First-principles data

At the PBEsol level, trigonal Fe8PtNi3 [#164] ([0001] axis strained uniaxially by +0.75%) shows a volume of 11.6 Å³/atom.
According to r2SCAN, trigonal ScGa2Al3N6 [#156] has a volume of 11.4 Å³/atom.
According to LDA, cubic KBi2 [#227] has a volume of 34.6 Å³/atom.
At the LDA level, rhombohedral NiAl3 [#166] ((0001) biaxial strain, ε = +1.5%) shows a volume of 13.9 Å³/atom.
At the rVV10 level, hexagonal TiReTe4 [#187] (3 GPa) shows a volume of 25.8 Å³/atom.
According to non-SCC DFTB (tight binding), orthorhombic SiO2 [#56] ((100) biaxial strain, ε = +1%) has a volume of 13.2 Å³/atom. In the lab, unstrained SiO2 (P3121) shows a volume of 12.58 Å³/atom (diffraction).
At the rev-vdW-DF2 level, cubic RuO4 (0.5 GPa) shows a volume of 14.7 Å³/atom.
According to MACE-MPA-0 (machine-learned potential), orthorhombic Ge2ZrTiO6 [#25] (12 GPa) has a volume of 12.6 Å³/atom.
At the LDA level, tetragonal PdS [#131] shows a volume of 17.9 Å³/atom. Experimentally, PdS (P42/m) has a volume of 17.08 Å³/atom (diffraction).
At the MACE-MPA-0 (machine-learned potential) level, monoclinic PdPt3Ge2Si2 [#6] ((001) biaxial strain, ε = +1.2%) shows a volume of 16.1 Å³/atom.
According to PBEsol, trigonal Al2AsSb [#156] has a volume of 26.0 Å³/atom.
According to PBE, monoclinic Ga3InO6 [#8] has a volume of 11.8 Å³/atom.
According to PBEsol, PbCaHf2O6 [P4/mmm] has a volume of 13.6 Å³/atom.
According to PBEsol, orthorhombic Hg2SnS2Te [#44] has a volume of 23.9 Å³/atom.
At the r2SCAN level, monoclinic CsAg3S2 [#12] shows a volume of 24.4 Å³/atom. When it is measured, the volume is 24.09 Å³/atom (diffraction).
According to PET-OMAD-S (machine-learned potential), tetragonal Ta5Si3 has a volume of 15.6 Å³/atom. In experiments on it, the volume is 15.76 Å³/atom (diffraction).
According to optB88-vdW, 2H-WS2 [#194] ((0001) biaxial strain, ε = +3%) has a volume of 19.3 Å³/atom. As measured, unstrained WS2 (P63/mmc) has a volume of 17.68 Å³/atom (diffraction).
According to SevenNet-0 (machine-learned potential), trigonal MnPdTe2 [#164] has a volume of 22.8 Å³/atom.
According to PET-OMat-S (machine-learned potential), hexagonal CdC6 [#191] (1.5 GPa) has a volume of 16.3 Å³/atom.
At the PET-OMAD-S (machine-learned potential) level, tetragonal Sr3ZrTi2O9 [#123] ((001) biaxial strain, ε = +1.5%) shows a volume of 12.9 Å³/atom.
According to PBE+D3, tetragonal MgZnO2 [#123] has a volume of 9.8 Å³/atom.
At the PBEsol level, AlB2-type NbB2 [P6/mmm] shows a volume of 9.1 Å³/atom.
According to optB86b-vdW, trigonal PbSn2SSe2 [#164] ((11-20) biaxial strain, ε = -3.6%) has a volume of 25.6 Å³/atom.
At the PBE level, monoclinic Y2CoNi11P7 [#6] shows a volume of 12.3 Å³/atom.
At the PBEsol level, orthorhombic AgSn3 [#65] shows a volume of 23.9 Å³/atom.
According to PBE, elpasolite Cs2NaLaCl6 [Fm-3m] has a volume of 34.7 Å³/atom.
At the PBE level, orthorhombic CoCuGe2 [#31] shows a volume of 14.2 Å³/atom.
At the MACE-MPA-0 (machine-learned potential) level, cubic Ca2AuN [#225] shows a volume of 20.0 Å³/atom. Experimentally, Ca2AuN (Cmcm) has a volume of 19.89 Å³/atom (diffraction).
At the PBEsol level, ZnGa6SiN8 [Pm] shows a volume of 11.1 Å³/atom.
At the PBE level, ZrTi5N4O6 [Cm] (-0.5% biaxial strain in the (001) plane) shows a volume of 12.1 Å³/atom.
According to optB88-vdW, wurtzite CdSe [#186] ([0001] axis strained uniaxially by +1.5%) has a volume of 29.8 Å³/atom. As measured, unstrained CdSe (P63mc) has a volume of 28.05 Å³/atom (diffraction).
According to r2SCAN, cubic Sr2TiPbO6 [#225] has a volume of 13.5 Å³/atom.